Computed values

DFT-HSE06 gives ThNF in R-3m, no. 166 a theoretical band gap of 3.3 eV. Experiment gives it a band gap of 3.0 eV (approximate experimental value).
DFT-r2SCAN gives the point defect Al_{Co} in Ta2Co in I4/mcm, no. 140 (site fraction 1/8) (remark: doubtful: the average over energy may be far from the value at the Fermi level itself, and can even change the other way) a density of states within about 0.4 eV of the Fermi level of 0.904 states/eV per atom.
DFT (LDA) predicts that the (1 1 0) facet of Ta3Ru2Al in P4/mmm, no. 123 (film 6.3 angstroms in thickness) has a work function of 4.7 eV.
DFT-r2SCAN gives a (101) film of BaCo2Si2 (about 11 Å thick (on the ordered crystal's own axes), with As for the outermost Si) a density of states within about 0.2 eV of the Fermi level of 0.321 states/eV per atom, a spin polarisation near the Fermi level of -24.27 % and a largest spin moment on one atom of 1.198 μB.